DFT-PBEsol run on LaTe3, isolated sheet finished: lattice constant a = 4.000 Å, lattice constant b = 6.312 Å, height between the outermost atoms = 7.571 Å
EAM (force field) run on Co2CuAl (C2/c), (001) surface, 6.2 Å film finished: surface energy = 1.54 J/m2
DFT-PBEsol run on ThCr2Si2-type BaRh2As2 (101), thickness t = 11.5 Å finished: surface energy = 0.96 J/m2
DFT-PBE run on rocksalt RbBr (Fm-3m), neutral Li_i, 32-atom supercell, Br-rich conditions (remark: doubtful) finished: formation energy = 1.26 eV
PBE+D3(BJ) run on alpha-SnO (P4/nmm), Li_Sn, substituted fraction x = 1/16 finished: lattice constant a = 3.814 Å, lattice constant c = 4.731 Å, mean distance from the doped site to its 4 nearest neighbours = 2.018 Å, change in volume per atom = -1.392 %
PBE+D3(BJ) run on HfPtS2Se2 (Pm) finished: mean electron effective mass = 0.50 m_e
DFT-r2SCAN run on SrCu2O3 (100) (Pmmn), thickness t = 9.9 Å finished: work function = 4.24 eV
DFT-PBE run on ordered In0.25Ga0.75N (P3m1), Mn_Ga (site 2 of 3), 16.7% Mn doping finished: net spin moment of the cell = 3.931 μB, largest spin moment on one atom = 3.385 μB
HSE06@PBE run on PbZnS2 (010) (Cm), thickness t = 3.7 Å finished: theoretical band gap = 3.51 eV
r2SCAN+rVV10 run on Ti3Co3SiGe2 (P-6) finished: density of states within about 0.4 eV of the Fermi level = 0.616 states/eV per atom, spin polarisation near the Fermi level = 3.42 %, largest spin moment on one atom = 0.676 μB
DFT-PBEsol run on face-centered cubic Cd (111), thickness t = 12.6 Å (remark: doubtful) finished: surface energy = 0.46 J/m2; vs lab value: Cd (phase not stated): mean surface energy 0.67 J/m² (573 K)
DFT-PBE run on zincblende CuCl (110) (F-43m), thickness t = 9.6 Å finished: electron affinity = 4.14 eV
DFT-PBEsol run on In2NAs (11-20) (P3m1), thickness t = 5.8 Å finished: ionization energy = 4.99 eV
DFT-PBE run on L12 NbRu3 (Pm-3m), neutral Ru-on-Nb antisite, 32-atom cell finished: density of states within about 0.4 eV of the Fermi level = 1.085 states/eV per atom
SevenNet-0 (machine-learned potential) run on ordered Ga0.25Al0.75N (Cm), neutral V_N (site 2 of 4), biaxial ε∥ = -2.25% in (001) (parent hex. {10-11}), 32 atoms per cell, pure-element chemical potentials finished: formation energy = 5.37 eV
DFT-r2SCAN run on ordered In0.5Al0.5N (010) (Cm), thickness t = 5.0 Å finished: surface energy = 1.89 J/m2
PBE+rVV10L run on Li4RhH4 (001) (I4/m), thickness t = 6.1 Å finished: theoretical band gap = 0.00 eV
SevenNet-0 (machine-learned potential) run on ZrTiNbN3 (010) (Imm2), thickness t = 6.6 Å finished: surface energy = 1.12 J/m2
DFT-PBEsol run on orthorhombic-I ZrO2 (Pbca) finished: density = 5.848 g/cm³, mean distance to the nearest neighbour = 2.104 Å, lattice constant a = 5.194 Å, lattice constant b = 5.296 Å, lattice constant c = 10.17 Å, mean distance from Zr to its 7 nearest neighbours = 2.152 Å; vs lab value: a = 10.086, b = 5.261, c = 5.091 Å (powder, time-of-flight neutron diffraction, on the paper's own axes); ZrO2 (phase not stated): density 5.73 g/cm³ (given as specific gravity)
DFT-HSE06 run on Al2Si2O7, slab cut parallel to the (001) plane, ≈9-Å-thick layer, indices in the ordered crystal's lattice basis finished: theoretical smallest direct gap = 6.593 eV
DFT (LDA) run on monoclinic GeAs (C2/m), sheet, 1 layer finished: cleavage energy = 0.42 J/m2
PBE+rVV10L run on Li2Au5 (110) (C2/m), thickness t = 8.0 Å (remark: doubtful: it includes the strain energy of another functional's geometry) finished: surface energy = 1.20 J/m2
DFT-PBEsol run on YAl2 (Fd-3m), neutral Y vacancy, 24-atom cell finished: mean outward shift of the defect site's first shell of neighbours = 0.004 Å, largest shift of a host atom = 0.215 Å
SevenNet-0+D3(BJ) (machine-learned potential) run on HfSnO4 (Cm), neutral Hf_Sn (site 2 of 2), 36-atom cell, chemical potentials of the pure elements finished: formation energy = -5.72 eV
PET-OMAD-S (machine-learned potential) run on ordered In0.4Ga0.4Al0.2As (R3m) (remark: without LO-TO splitting) finished: highest zone-center phonon frequency = 354 cm-1
B3LYP run on ordered In0.5Ga0.5As0.5Sb0.5 (11-20) (P3m1), thickness t = 8.6 Å finished: ionization energy = 5.34 eV
DFT-PBE run on ZnSiN2 (11-20) (R3m), thickness t = 9.3 Å finished: theoretical smallest direct gap = 1.130 eV
PBE+D3 run on γ-GaSe, neutral Se_Ga (site 2 of 2), supercell of 28 atoms finished: net spin moment of the cell = 0.998 μB, largest spin moment on one atom = 0.245 μB
DFT-r2SCAN run on CaMn2Ge2 (I4/mmm) finished: net magnetic moment = 0.99 μB/atom
GFN1-xTB (tight binding) run on InGaAlAs3 (P3m1) finished: bulk modulus = 60 GPa
r2SCAN+D3(BJ) run on ordered Al0.875Ga0.125Te0.375Se0.375S0.25 (Pm) finished: mean distance from Ga to its 4 nearest neighbours = 2.530 Å, mean distance from Al to its 4 nearest neighbours = 2.506 Å
DFT-PBE run on β-Sn (110), thickness t = 6.3 Å finished: work function = 4.05 eV; vs lab value: Sn (β, tetragonal, I41/amd): work function 4.38 eV (photoelectric)